formula  space group  case  theory  result  experimental value
rhombohedral Sc₂₀Zr₇N₂₆  R3m  -  r2SCAN  crystallographic density D_x 5.06 g cm⁻³; decomposition energy (negative if stable) 9 meV per atom; crystal binding energy relative to isolated atoms 6.74 eV atom⁻¹; total DOS at the Fermi energy 0.19 per eV per atom  -
Sr4RuSi  P4/nmm  -  PBEsol  atomic volume 37.8 Å^3/atom  -
monoclinic GaNbO₄  C2/m  -  HSE06  calculated E_g 5.12 eV  -
cubic Y₃S₄  Pm3̄m  -  r2SCAN  atomic volume 23.6 Å^3/atom  -
trigonal In₅O₂  P3̄m1  -  r2SCAN  total DOS at the Fermi energy 0.32 per eV per atom  -
ZnAlP2N5  Cm  (010) surface  r2SCAN  surface formation energy 1.93 J m⁻²  -
orthorhombic CsInSb₂As₂  C222₁  temperature: 600, bands: hse06, carriers: electrons, doping: 19  strained cells' stresses (r²SCAN+rVV10)  longitudinal elastic stiffness given to AMSET 36 GPa  -
cubic ScB₁₂  -  (210) surface  r2SCAN  surface formation energy 2.77 J m⁻²  -
orthorhombic MgAl₂GeN₄  Pmn2₁  -  r2SCAN  E_form -1.18 eV atom⁻¹  -
PrScO3  Pnma  -  r2SCAN  atomic volume 13.2 Å^3/atom  volume = 13.01 Å³/atom (298 K, diffraction)
cubic MgNiSn  F4̄3m  -  r2SCAN  spectral bandwidth of optical hyperbolicity 0.00 eV; CIELAB chroma C*_ab 13; L* 77; a* (redness/greenness) 4; colour coordinate b* 12; smallest principal value of ħω_p 7.09 eV  -
trigonal BiCdI₂  P3̄m1  -  r²SCAN+rVV10  incompressibility 19 GPa  -
hexagonal Ra₂PbTiO₆  P6₃/mmc  -  r2SCAN  splitting between the lowest and next conduction bands at the conduction band minimum 0.41 eV; closest approach in energy of the top valence band to the next lower band around the VBM 0.00 eV; m_h* along the lightest direction 5.03 m0; maximum eigenvalue of the hole effective-mass tensor 22.72 m0; energy separation between the VBM and the opposite-spin valence band edge 0.00 eV; energy separation to the next band at the valence band maximum 0.03 eV  -
CsCuO  I41/acd  -  r²SCAN+U  atomic volume 25.3 Å^3/atom  CsCuO (Ama2): volume = 25.60 Å³/atom (diffraction)
YScTe2Se2  P21/c  temperature: 600, bands: hse06, carriers: electrons, doping: 19  strained cells' stresses (r²SCAN)  longitudinal elastic stiffness given to AMSET 68 GPa  -
hexagonal Mg₆Zn₃Ga  P6₃mc  -  revTPSS  E_form -0.08 eV atom⁻¹  -
orthorhombic Rb₃KGa₄O₈  P2₁2₁2₁  -  HSE06  calculated minimum direct band gap 4.87 eV  -
orthorhombic GaAl₄As₅  Cmc2₁  -  HSE06  calculated E_g 2.17 eV  -
monoclinic LiBe₂AlS₄  Pc  temperature: 300  r2SCAN  κ_L,c(300 K) from DFT (r2SCAN) + phonon BTE 27.71 W/mK  -
tetragonal InGa₅N₆  P4̄m2  temperature: 300  Boltzmann equation in PET-MAD, on a structure that the potential relaxed and DFT didn't  Tr(κ_L)/3 at 300 K (BTE, ML interatomic potential) 95.58 W/mK; lattice thermal conductivity along the most conductive direction at 300 K from the Boltzmann transport equation with a machine-learned potential 112.62 W/mK; lattice contribution to the thermal conductivity at 300 K, minimized over direction (Boltzmann equation, ML interatomic potential) 61.50 W/mK; κ_ph anisotropy ratio (max/min, 300 K, MLFF + BTE) 1.83; orientation-averaged phonon thermal conductivity at 300 K excluding phonon-isotope scattering (BTE with MLIP force constants) 112.61 W/mK; average phonon broadening relative to mode frequency at 300 K from the BTE with a machine-learning force field 0.19 %  -
tetragonal CoMn₂O₃  P4₂/mmc  -  r²SCAN+U  crystallographic density D_x 3.82 g cm⁻³; decomposition energy (negative if stable) 118 meV per atom  -
trigonal In₆AsP₅  P31m  -  G0W0 from r²SCAN (with r²SCAN's spin-orbit coupling added)  calculated smallest direct gap from G0W0 with spin-orbit coupling 1.28 eV; calculated E_g,dir − E_g (G0W0+SOC) 0.00 eV  -
cubic Rb₃AsTe₃  P2₁3  temperature: 300  Boltzmann equation in PET-MAD, on a structure that the potential relaxed and DFT didn't  wave-like tunneling fraction of κ_L at 300 K from the Boltzmann transport equation with a machine learning potential 53.98 %; τ_4ph⁻¹/τ_tot⁻¹ for heat-carrying phonons at T = 300 K (machine-learned potential, Boltzmann equation) 12.6 %; Λ_50 at 300 K (phonon BTE, MLIP) 7.2 nm; aa component of the lattice thermal conductivity tensor at 300 K (phonon Boltzmann equation, ML interatomic potential) 0.19 W/mK; bb component of the lattice thermal conductivity tensor at 300 K (BTE with MLIP force constants) 0.19 W/mK; MLIP-based BTE lattice thermal conductivity along c at 300 K 0.19 W/mK  -
rhombohedral La₃Mg₂N₄  R3̄m  -  Meep, on r²SCAN  wire grid polarizer contrast ratio at 193 nm 34.3 dB; transmittance of the wire-grid polariser at a wavelength of 193 nm 27 %  -